We ran MACE-MPA-0 (machine-learned potential) on the lead hafnium titanium oxide Pb₂HfTiO₆ (No. 44) and found that its Hill shear modulus is 49.92 GPa, its Young's modulus (Voigt–Reuss–Hill average) is 131.0 GPa, its Hill-averaged Poisson ratio is 0.312, its longitudinal sound speed in the polycrystalline material is 4.535 km s⁻¹, its S-wave velocity of the polycrystalline material is 2.371 km s⁻¹ and its elastic Debye temperature θ_D is 329.4 K.
When the hafnium titanium boride HfTiB₂ (No. 166) is calculated with PET-OMAD-S (machine-learned potential), the Hill shear modulus is 78.01 GPa, the Young's modulus (Voigt–Reuss–Hill average) is 199.8 GPa, the elastic stiffness c11 is 251.1 GPa, the elastic stiffness c12 is 69.82 GPa, the elastic stiffness c13 is 130.3 GPa and the elastic stiffness c33 is 201.5 GPa.
When the vanadium manganese nitride VMn₃N (No. 221) is calculated with SevenNet-l3i5 (machine-learned potential), the Hill shear modulus is 107.3 GPa, the Young's modulus (Voigt–Reuss–Hill average) is 260.8 GPa, the elastic stiffness c11 is 415.9 GPa, the elastic stiffness c12 is 21.29 GPa, the elastic stiffness c44 is 69.56 GPa and the Hill-averaged Poisson ratio is 0.216.
When the bismuth titanium aluminum oxide Bi₂TiAlO₆ (No. 123) is calculated with MACE-MPA-0 (machine-learned potential), the Hill shear modulus is 78.08 GPa, the Young's modulus (Voigt–Reuss–Hill average) is 201.4 GPa, the elastic stiffness c11 is 276.5 GPa, the elastic stiffness c12 is 91.33 GPa, the elastic stiffness c13 is 118.0 GPa and the elastic stiffness c33 is 228.6 GPa.
We ran GFN1-xTB (tight binding) on the gallium scandium nitride Ga₅ScN₆ (No. 8) and found that its Hill shear modulus is 39.60 GPa, its Young's modulus (Voigt–Reuss–Hill average) is 105.3 GPa, its Hill-averaged Poisson ratio is 0.329, its longitudinal sound speed in the polycrystalline material is 5.387 km s⁻¹, its S-wave velocity of the polycrystalline material is 2.719 km s⁻¹ and its elastic Debye temperature θ_D is 392.8 K.
When Cu₂SbBi (No. 187) is calculated with PET-OMat-S (machine-learned potential), the Hill shear modulus is 21.42 GPa, the Young's modulus (Voigt–Reuss–Hill average) is 58.49 GPa, the elastic stiffness c11 is 99.01 GPa, the elastic stiffness c12 is 64.00 GPa, the elastic stiffness c13 is 56.76 GPa and the elastic stiffness c33 is 97.68 GPa.
When Al₄TeSe₂S (No. 156) is calculated with SevenNet-l3i5+D3(BJ) (machine-learned potential), the Hill shear modulus is 13.46 GPa, the Young's modulus (Voigt–Reuss–Hill average) is 35.41 GPa, the elastic stiffness c11 is 74.06 GPa, the elastic stiffness c12 is 27.02 GPa, the elastic stiffness c13 is 15.00 GPa and the elastic stiffness c33 is 41.40 GPa.
We ran PET-MAD-S 1.6 (machine-learned potential) on SnPb3Si (R3m) and found that its Hill shear modulus is 15.25 GPa, its Young's modulus (Voigt–Reuss–Hill average) is 40.53 GPa, its elastic stiffness c11 is 61.71 GPa, its elastic stiffness c12 is 29.22 GPa, its elastic stiffness c13 is 26.52 GPa and its elastic stiffness c33 is 67.33 GPa.
When L12 ZrAl3 (Pm-3m) is calculated with MACE-MPA-0 (machine-learned potential), the Hill shear modulus is 61.64 GPa, the Young's modulus (Voigt–Reuss–Hill average) is 155.0 GPa, the elastic stiffness c11 is 169.6 GPa, the elastic stiffness c12 is 74.82 GPa, the elastic stiffness c44 is 73.52 GPa and the Hill-averaged Poisson ratio is 0.257. Experimentally, ZrAl3 (I4/mmm) has a Young's modulus of 200 GPa (295 K, Berkovich nanoindentation) and a Poisson's ratio of 0.19 (single crystal).
When the hafnium vanadium zirconium sulfide HfVZr₂S₈ (No. 12) is calculated with MACE-MPA-0 (machine-learned potential), the Hill shear modulus is 21.30 GPa, the Young's modulus (Voigt–Reuss–Hill average) is 54.29 GPa, the Hill-averaged Poisson ratio is 0.275, the longitudinal sound speed in the polycrystalline material is 4.072 km s⁻¹, the S-wave velocity of the polycrystalline material is 2.270 km s⁻¹ and the elastic Debye temperature θ_D is 267.1 K.
When the barium calcium titanium oxide BaCaTi₂O₆ (No. 225) is calculated with MACE-MPA-0+D3(BJ) (machine-learned potential), the Hill shear modulus is 112.1 GPa, the Young's modulus (Voigt–Reuss–Hill average) is 280.1 GPa, the elastic stiffness c11 is 327.4 GPa, the elastic stiffness c12 is 115.5 GPa, the elastic stiffness c44 is 116.5 GPa and the Hill-averaged Poisson ratio is 0.249.
We ran PET-OMat-S (machine-learned potential) on Zn₈SSe₄Te₃ (No. 156) and found that its Hill shear modulus is 23.29 GPa, its Young's modulus (Voigt–Reuss–Hill average) is 60.55 GPa, its elastic stiffness c11 is 82.54 GPa, its elastic stiffness c12 is 37.75 GPa, its elastic stiffness c13 is 28.52 GPa and its elastic stiffness c33 is 100.1 GPa.
When wurtzite GaN (P63mc) is calculated with r2SCAN, the Hill shear modulus is 114.7 GPa, the Young's modulus (Voigt–Reuss–Hill average) is 288.2 GPa, the elastic stiffness c11 is 362.9 GPa, the elastic stiffness c12 is 131.1 GPa and the elastic stiffness c13 is 94.96 GPa. As measured, GaN (P63mc) has a shear modulus of 123 GPa (isotropic average of measured elastic constants), a Young's modulus of 320 GPa, a C11 of 390 GPa (298 K), a C12 of 145 GPa (single crystal, 300 K) and a C13 of 106 GPa (wurtzite, single crystal, bulk).
When the molybdenum iron phosphide MoFeP₂ (No. 164) is calculated with MACE-MPA-0 (machine-learned potential), the Hill shear modulus is 101.7 GPa, the Young's modulus (Voigt–Reuss–Hill average) is 264.0 GPa, the elastic stiffness c11 is 285.1 GPa, the elastic stiffness c12 is 178.5 GPa, the elastic stiffness c13 is 162.1 GPa and the elastic stiffness c33 is 410.7 GPa.
When the tungsten molybdenum sulfide WMo₄S₁₀ (No. 8) is calculated with PET-OMat-S+D3(BJ) (machine-learned potential), the Hill shear modulus is 36.10 GPa, the Young's modulus (Voigt–Reuss–Hill average) is 89.80 GPa and the Hill-averaged Poisson ratio is 0.244.
We ran PET-OMat-S (machine-learned potential) on SnAlAsSe (No. 123) and found that its Hill shear modulus is 36.71 GPa, its Young's modulus (Voigt–Reuss–Hill average) is 92.14 GPa, its elastic stiffness c11 is 110.0 GPa, its elastic stiffness c12 is 47.52 GPa, its elastic stiffness c13 is 25.45 GPa and its elastic stiffness c33 is 147.9 GPa.